{"formula": "AgIn₂BiI₆", "sg": "R3, #146", "xc": "vdW-DF3-opt2", "heat of formation [eV atom⁻¹]": -0.65}
{"formula": "CsInS₂", "sg": "R3̄m, #166", "xc": "HSE06", "remark": "doubtful: it includes the strain energy of another functional's geometry", "heat of formation [eV atom⁻¹]": -0.93}
{"formula": "orthorhombic-I ZrO₂", "xc": "r2SCAN", "heat of formation [eV atom⁻¹]": -3.73, "experiment": "ZrO2 (α, monoclinic, P21/c): formation enthalpy = -263.04 kcal/mol (single crystal, 298.15 K)"}
{"formula": "Ir₂CuZn₅", "sg": "I4/mmm, #139", "xc": "HSE06", "heat of formation [eV atom⁻¹]": -0.24}
{"formula": "Ca₅Bi₂O₂", "sg": "P4/mmm, #123", "xc": "HSE06", "heat of formation [eV atom⁻¹]": -1.86}
{"formula": "Zr₂Ga", "sg": "I4/mmm, #139", "xc": "r2SCAN", "heat of formation [eV atom⁻¹]": -0.39, "experiment": "Zr2Ga (I4/mcm): formation enthalpy = -160.2 kJ/mol (powder, high-temperature direct synthesis calorimetry)"}
{"formula": "In4As3P", "sg": "Cm", "xc": "N12", "heat of formation [eV atom⁻¹]": -0.16}
{"formula": "In₄PAsSb₂", "sg": "Amm2, #38", "xc": "HSE06", "heat of formation [eV atom⁻¹]": -0.25}
{"formula": "IrPt", "sg": "Pm-3m", "xc": "MACE-MPA-0 (machine-learned potential)", "heat of formation [eV atom⁻¹]": 0.39}
{"formula": "BaNiRhP₂", "sg": "I4̄m2, #119", "xc": "r2SCAN", "heat of formation [eV atom⁻¹]": -0.95}
{"formula": "KRbAl₂Si₂", "sg": "P4mm, #99", "xc": "r2SCAN", "heat of formation [eV atom⁻¹]": -0.13}
{"formula": "calcite-type InBO₃", "sg": "R3̄c, #167", "xc": "HSE06", "heat of formation [eV atom⁻¹]": -2.18}
{"formula": "Zr₃VIn₂C₂", "sg": "P3m1, #156", "xc": "PET-MAD-S 1.6 (machine-learned potential)", "heat of formation [eV atom⁻¹]": -0.70}
{"formula": "AlNbO₄", "sg": "P2/c, #13", "xc": "r2SCAN", "heat of formation [eV atom⁻¹]": -3.08}
{"formula": "Si₂CGe", "sg": "P3m1, #156", "xc": "PBEsol+D3(BJ)", "remark": "doubtful: it includes the strain energy of another functional's geometry", "heat of formation [eV atom⁻¹]": 0.30}
{"formula": "MgScIrCu", "sg": "F4̄3m, #216", "xc": "r2SCAN", "heat of formation [eV atom⁻¹]": -0.53}
{"formula": "Al₅N₂As₂Sb", "sg": "R3m, #160", "xc": "r2SCAN", "heat of formation [eV atom⁻¹]": -0.41}
{"formula": "K₂NaVO₈", "sg": "I4̄2m, #121", "xc": "PBEsol", "heat of formation [eV atom⁻¹]": -1.32}
{"formula": "HfZrIn", "sg": "P4/nmm", "xc": "BEEF-vdW", "heat of formation [eV atom⁻¹]": -0.06}
{"formula": "Sc₂InBN₄", "sg": "Pm, #6", "xc": "AM05", "remark": "doubtful: it includes the strain energy of another functional's geometry", "heat of formation [eV atom⁻¹]": -0.80}
{"formula": "BaIn₂Te₂Se₂", "sg": "C2, #5", "xc": "BEEF-vdW", "heat of formation [eV atom⁻¹]": -0.90}
{"formula": "La₂LuSnN", "sg": "P4/mmm, #123", "xc": "TM", "remark": "doubtful: the cell isn't fully relaxed", "heat of formation [eV atom⁻¹]": -1.06}
{"formula": "In7P6Sb", "sg": "R3m", "xc": "SOGGA11", "remark": "doubtful: it includes the strain energy of another functional's geometry", "heat of formation [eV atom⁻¹]": -0.14}
{"formula": "Ba₂SiSe₅", "sg": "Cm, #8", "xc": "HSE06", "heat of formation [eV atom⁻¹]": -1.37}